First-principles data

sodium ytterbium tin oxide Na$_2$Yb$_9$Sn$_3$O$_4$ in Cmmm, no. 65, (010) face by the study of a molecule's splitting in DFT (r2SCAN, on a path from the gas that only a learned potential relaxed) (remark: on (010)) → r2SCAN activation energy for NH$_3$ dissociation from the gas phase 0.00 eV
manganese scandium tantalum oxide Mn$_2$ScTaO$_6$ in R3, no. 146 by r2SCAN+U → cell volume per atom 11.8 Å^3/atom
ordered LiGa$_{0.5}$Al$_{1.5}$O$_2$N in Pmc2$_1$, no. 26 by r2SCAN+rVV10 → formation enthalpy -2.37 eV per atom
hafnium vanadium carbide HfV$_{26}$C$_{27}$ in Fm$\bar{3}$m, no. 225 by PBEsol → shear modulus G 222 GPa, E-modulus 541 GPa
Pd-Au-Al compound Pd$_2$AuAl in P4/mbm, no. 127, (110) face by r2SCAN → electron work function 4.79 eV
Ni2MnSi in Fm-3m by r2SCAN → ρ 7.33 g/cm3, E$_{coh}$ 4.74 eV per atom, electronic density of states at the Fermi level N(E$_F$) 0.50 per eV per atom
Li2ZnSnS4 in I-4 by r2SCAN+rVV10 → ρ 3.22 g/cm3, energy above the lowest-energy combination of other phases -4 meV atom⁻¹, E$_{coh}$ 3.62 eV per atom; vs measured: Li2ZnSnS4 (phase not stated): density 3.173 g/cm³ (calculated from X-ray cell)
U-Au-Sn compound UAuSn in P6$_3$mc, no. 186 by r2SCAN → net spin moment 0.00 Bohr magnetons per atom
ordered Ge$_{5.5}$Si$_{6.5}$AsS$_{26}$ in P1, no. 1 by r2SCANh → formation enthalpy -0.54 eV per atom
B2 TbMg by r2SCAN → shear modulus G 21 GPa, E-modulus 53 GPa
AgIn27As27I in R3 by HSEsol → formation enthalpy -0.32 eV per atom
CrAuS2 in R-3m, No. 166, (01-12) slab by r2SCAN+rVV10 → ionization potential (IP) 5.69 eV
calcium magnesium cobalt silicide Ca$_2$MgCo$_2$Si$_2$ in I4/mmm, no. 139 by r2SCAN+rVV10 → net spin moment 0.00 Bohr magnetons per atom
Ag8 Ca3 Ni1 O48 V16 in P4, no. 75 by r2SCANh → calculated bandgap 2.38 eV
lutetium bismuth oxide LuBiO$_4$ in P2/c, no. 13 by r2SCAN → net spin moment 0.00 Bohr magnetons per atom
ordered Sr$_{0.5}$Ca$_{0.5}$UO$_4$ in P2/m, no. 10 by r2SCAN → formation enthalpy -3.46 eV per atom
manganese nickel silicide MnNiSi in Pnma, no. 62 by r2SCAN → ρ 6.56 g/cm3, energy above the lowest-energy combination of other phases -70 meV atom⁻¹, E$_{coh}$ 4.71 eV per atom, electronic density of states at the Fermi level N(E$_F$) 0.24 per eV per atom
manganese cobalt boride MnCo$_3$B$_2$ in Fmm2, no. 42, (130) face by r2SCAN → electron work function 4.73 eV
U-Cu-Au compound U$_2$CuAu$_3$ in Fmmm, no. 69 by r2SCAN → cell volume per atom 19.9 Å^3/atom
NaGeSi2As3 in P63/m by r2SCAN+rVV10 → B$_0$ 21 GPa
NbO2 in P21/c, (101) surface by r2SCAN → surface energy per unit area 1.36 J m-2
Y12ScMg45 in R-3m, interstitial H by r2SCAN → H–host binding energy for a single guest atom 0.85 eV, partial atomic volume of a single added H atom 1.0 Å^3, Δμ$_{tot}$ of the cell upon incorporation of a single H atom 0.00 μB
Ag7 Al7 Te32 Tl2 Zn16 in Cm, no. 8 by HSEsol → formation enthalpy -0.48 eV per atom
BaSe3S4 in P-1 by HSE06 → calculated bandgap 2.05 eV
As3 Cs1 O6 in P1, no. 1 by HSE06 → cell volume per atom 26.2 Å^3/atom
F8 Te1 Xe1(41$\bar{5}$0) in R$\bar{3}$, no. 148 by r2SCAN+rVV10 → surface energy per unit area 0.07 J m-2
Ti-Be compound TiBe$_2$ in P6/mmm, no. 191 by r2SCAN → calculated bandgap 0.00 eV; vs measured: TiBe2 (Fd-3m): band gap 0 eV (a metal, no gap)
ordered Hg$_{0.25}$Zn$_{0.75}$Te in I$\bar{4}$2m, no. 121 by r2SCAN → formation enthalpy -0.47 eV per atom
chalcopyrite GaAlAs2 in I-42d by r2SCAN → B$_0$ 74 GPa
magnesium vanadium oxide Mg$_2$V$_2$O$_7$ in P2$_1$/c, no. 14 by HSE06 → calculated E$_g$^dir 4.31 eV
cesium oxide Cs$_2$O$_2$ in Immm, no. 71 by r2SCAN+rVV10 → ρ 4.86 g/cm3, energy above the lowest-energy combination of other phases -88 meV atom⁻¹, E$_{coh}$ 3.04 eV per atom; vs measured: density 4.74 g/cm³ (powder, X-ray density)
monoclinic WO$_2$ in P2$_1$/c, no. 14 by r2SCAN+U → cell volume per atom 11.4 Å^3/atom; vs measured: volume 11.09 Å³/atom (diffraction)